GeSiP2 (space group P3m1) by DFT-HSE06 => calculated band gap 0.8 eV
orthorhombic GeF₂ (space group #62) by DFT-HSE06 => calculated band gap 5.2 eV
LaBiNb2O8 (space group C2) by DFT-HSE06 => calculated band gap 4.7 eV
trigonal Hg₂LaKSe₄ (space group #164) by DD-r2SCANH with spin-orbit coupling => calculated band gap 1.1 eV
hexagonal TlMgY (space group #189) by r2SCAN+rVV10 => calculated band gap 0.0 eV
iodosodalite (Al₃Na₄Si₃O₁₂I) by DFT-HSE06 => calculated band gap 5.5 eV
orthorhombic TlCl (space group #63), start: r²SCAN by GW (G0W0 from r2SCAN) => calculated band gap 4.0 eV [experiment: TlCl (Pm-3m): band gap 3.2 eV (single crystal, luminescence excitation spectra)]
tetragonal GaCuGeTe₄ (space group #82) by r2SCAN+rVV10 => calculated band gap 0.4 eV
trigonal Li₂NaS (space group #164) by DFT-r2SCAN => calculated band gap 0.0 eV
rhombohedral SbTeI (space group #160) by DFT-HSE06 => calculated band gap 1.2 eV [experiment: SbTeI (phase not stated): optical gap 1.25 eV (along c, E parallel to c)]
rhombohedral Cd₅Pt₂Li (space group #166) by DFT-r2SCAN => calculated band gap 0.0 eV
rhombohedral YKS₂ (space group #166) by DFT-HSE06 => calculated band gap 3.3 eV [experiment: YKS2 (R-3m): band gap 4.01 eV (doped, band edge in photoluminescence excitation)]